Calculated properties

crystal; space group; case; theory; result; experiment
SnCa4O5; I4/m; -; the Bethe-Salpeter equation (on r2SCAN's bands); "S1 exciton binding energy (BSE) 0.483 eV; E(first bright exciton) − E(S1) 0.000 meV; offset above S1 of the lowest singlet exciton that is not optically dark 0.000 meV; total oscillator strength of the first bright excitonic transition 4.67 per nm³; lowest bright exciton oscillator strength for optimally polarised light 14.0 per nm³; singlet–triplet exchange splitting of the lowest exciton 239.7 meV"; -
TaTi4N3; R-3m; -; DFT (r2SCAN); "theoretical density 7.41 g/cc; energy relative to competing phases 34 meV/atom; atomization energy per atom 6.65 eV per atom; Fermi-level density of states 0.40 per eV per atom"; -
Ac4IrCSeI; P3m1; spin-orbit: if heavy; Eliashberg theory (on r2SCAN's linear response, with PBEsol's spin-orbit correction); "r2SCAN superconducting transition temperature from isotropic Eliashberg theory including any spin-orbit correction 0.0 K; anisotropic Eliashberg Tc with the r2SCAN functional (incl. SOC correction, if any) 1.0 K; electron-phonon coupling strength from r²SCAN with any correction for spin-orbit interaction 0.38; ω_log (r2SCAN, with any SOC correction) 9.9 meV; electronic heat capacity coefficient calculated with r2SCAN, after any correction for spin-orbit interaction 8.15 mJ/(mol K²); λ⟨ω²⟩ 96 meV²"; -
AgTmPo2; P-3m1; carriers: holes; PBEsol, with HSE06's band energies; "ρ_acoustic/ρ_total for holes, to the nearest 5% 10 %; hole density-of-states effective mass (HSE06 bands) 0.58 m_e"; -
pyrite-type MnSe2; Pa-3; (210) surface; DFT (r2SCAN); surface energy γ 0.45 J m⁻²; -
Na3C6S; P21/m; -; DFT (PBEsol); "theoretical density 2.28 g/cc; Fermi-level density of states 0.17 per eV per atom"; -
V2Ni2O7; C2/m; -; r2SCAN+U; mean atomic volume 11.8 Å^3/atom; V2Ni2O7 (P21/c): volume 11.33 Å³/atom (diffraction)
GdB3O6; P21/c; -; DFT (r2SCAN); theoretical E_gap 5.08 eV; -